With TASK, we obtain for SnVAsO6 in P312, no. 149 (remark: not the ground state) a magnetic moment per atom of 0.2 μ_B/atom.
With r²SCAN, we obtain for Co3Ni in Pm-3m (at 4.5 GPa) a magnetic moment per atom of 1.6 μ_B/atom.
Calculations on ordered ScZr0.5Ti0.5Ag4 in I4/mmm, no. 139 with HSE yield a magnetic moment per atom of 0.1 μ_B/atom.
With DFT-LDA, we obtain for MnCo in Cmmm, no. 65 (remark: not the ground state) a magnetic moment per atom of 0.0 μ_B/atom.
Calculations on AlB2-type chromium diboride with GGA-PBEsol yield a magnetic moment per atom of 0.2 μ_B/atom.
With DFT-LDA, we obtain for stannite-type copper cobalt tin selenide a magnetic moment per atom of 0.0 μ_B/atom.
Calculations on V2TiWS8 in Pmm2, no. 25 with optB86b-vdW yield a magnetic moment per atom of 0.1 μ_B/atom.
With PBEsol+SOC, we obtain for Co5Pt in Cmmm, no. 65 a magnetic moment per atom of 1.4 μ_B/atom.
With HSE03, we obtain for hexagonal MnCoGe in P63/mmc (+3% uniaxial strain along [11-20]) a magnetic moment per atom of 1.6 μ_B/atom. Experimentally, unstrained MnCoGe (P63/mmc) has a net moment of 0.927 μB/atom.
With MVS, we obtain for FeCoPt2 in P4/mmm, no. 123 a magnetic moment per atom of 1.5 μ_B/atom.
With GGA-PBEsol, we obtain for ordered Fe5Si0.5Ge0.5 in C2/m, no. 12 a magnetic moment per atom of 1.6 μ_B/atom.
Calculations on Co2Ir in P-6m2, no. 187 (using the Ru2Ir cell parameters) with optB88-vdW yield a magnetic moment per atom of 1.3 μ_B/atom.